Computed values

Formula & Symmetry & System & Functional & Remark & Result & lab value \\
\hline
MgO (rock salt) & - & coherently strained (111) film, biaxial ε$_{∥}$ = +2%, R-3m symmetry, referred to pseudocubic axes with c ≥ b ≥ a & r2SCAN+rVV10 & not checked against measurements & cell length a 4.233 angstrom; lattice parameter b 4.233 angstrom; lattice constant c 4.233 angstrom; volume per formula unit 18.96 Å3; maximum angular distortion of the unit cell from 90° 1.0 degrees & - \\
Cu3Al & Pmmn & with the a axis shorter than b & r²SCAN & - & a-axis length 4.1873 angstrom; lattice parameter b 5.1386 angstrom; lattice constant c 4.4771 angstrom & - \\
polar orthorhombic (Pca21) HfO2 with Ti on 12.5% of the cation sites & - & stress-free, one quasi-random Hf28Ti4O64 cell & PBEsol & not checked against measurements & a-axis lattice parameter 5.208 angstrom; lattice constant b 4.977 angstrom; c 5.014 angstrom & - \\
layered hexagonal ZnO alloyed with Mg (33.3% of the cation sublattice), flat layers imposed & - & epitaxial constraint: wurtzite-phase (0001), biaxial strain +2%, single quasirandom configuration, Zn$_{32}$Mg$_{16}$O$_{48}$ & r2SCAN+rVV10 & not checked against measurements & a-axis lattice parameter 3.304 angstrom; c 4.548 angstrom & - \\
polar orthorhombic (Pca21) HfO2 with N on 3.12% of the anion sites and compensating vacancies on 1.56% of the O sites & - & (111) film at -2% biaxial strain, Hf32O61N2 cell & r²SCAN & not checked against measurements & a-axis lattice parameter 5.205 angstrom; lattice constant b 4.996 angstrom; c 5.048 angstrom & - \\
SrCu$_{2}$Ga & R-3m, #166 & - & r²SCAN & - & a-axis length of the hexagonal cell 4.237 angstrom; lattice parameter c (hexagonal setting) 15.996 angstrom & - \\
wurtzite-phase Zn$_{0.67}$Mg$_{0.33}$O with an uncompensated oxygen vacancy concentration of 6.25% of O sites & - & unstressed, disorder represented by a single Zn$_{32}$Mg$_{16}$O$_{45}$ quasirandom cell & LDA & not checked against measurements & a-axis lattice parameter 3.174 angstrom; c 5.047 angstrom & - \\
Y$_{2}$Rh$_{3}$Ge & R-3m, #166 & - & RPBE & - & a-axis length 5.6405 angstrom; lattice constant c 12.0252 angstrom & a = 5.552, c = 11.82 Å (X-ray diffraction) \\
Lu-substituted polar orthorhombic Hf$_{0.5}$Zr$_{0.5}$O$_{2}$ with Lu on 6.25% of cation sites and 1.56% of the O sites vacant to compensate it & - & film orientation (111), -2% biaxial strain, Hf$_{15}$Zr$_{15}$Lu$_{2}$O$_{63}$ simulation cell, one quasi-random structure & r2SCAN+rVV10 & not checked against measurements & a-axis lattice parameter 5.204 angstrom; lattice constant b 5.016 angstrom; c 5.064 angstrom & - \\
MoSi$_{2}$ (molybdenum disilicide) & I4/mmm, #139 & C11b phase, constant hydrostatic P = 8 GPa & r²SCAN & - & a-axis length 3.163 angstrom; lattice constant c 7.744 angstrom & MoSi2 (C11b, I4/mmm) at ambient pressure: a = 3.206, c = 7.845 Å \\
w-GaN:Sc with Sc at 45.8% of cation sites & - & unstressed, disorder represented by a single Ga$_{26}$Sc$_{22}$N$_{48}$ quasirandom cell & r2SCAN+rVV10 & - & a-axis lattice parameter 3.353 angstrom; c 5.161 angstrom & - \\
B1-phase AlN with Lu occupying 50% of cation sites & - & unstressed, disorder represented by a single Al$_{24}$Lu$_{24}$N$_{48}$ quasirandom cell & PBEsol & not checked against measurements & a-axis lattice parameter 4.450 angstrom & - \\